Simulation summary

DD-RSH-CAM with spin-orbit coupling run on ZnCdMg₂O₄ (Pmn2₁) finished: calculated VBM–CBM gap = 4.8 eV
an optimally tuned hybrid with spin-orbit coupling run on SnHgRb₂Se₄ (I4̄2m) finished: calculated VBM–CBM gap = 2.8 eV
HSE06 run on KCrS2 (R-3m) finished: calculated VBM–CBM gap = 2.5 eV
HSE06 run on Be₂GeSiN₄ (Pc) finished: calculated VBM–CBM gap = 6.1 eV
r2SCAN+U run on Mn₂VO₇P (Cm) finished: calculated VBM–CBM gap = 1.6 eV
HSEsol run on GaIn₇As₈S₃₂ (I4̄) finished: calculated VBM–CBM gap = 2.9 eV
HSE06 run on Mg₆SeS₅ (C2/m) finished: calculated VBM–CBM gap = 3.6 eV
G0W0 with spin-orbit coupling run on PbGe(BO3)2 (R-3) finished: calculated VBM–CBM gap = 6.2 eV
r2SCAN run on RuCaO₄ (Pbcn) finished: calculated VBM–CBM gap = 0.8 eV
HSE06 run on AgRbSe₄ (P2₁2₁2₁) finished: calculated VBM–CBM gap = 1.9 eV [measured: band gap = 1.58 eV (optical diffuse reflectance)]
G0W0 with spin-orbit coupling run on chalcopyrite BeGeN₂ finished: calculated VBM–CBM gap = 5.0 eV [measured: BeGeN2 (Pmc21): band gap = 4.9 eV (powder, diffuse reflectance)]
r2SCANh run on InAg₃La₁₂Ge₄S₂₈ (P3) finished: calculated VBM–CBM gap = 1.2 eV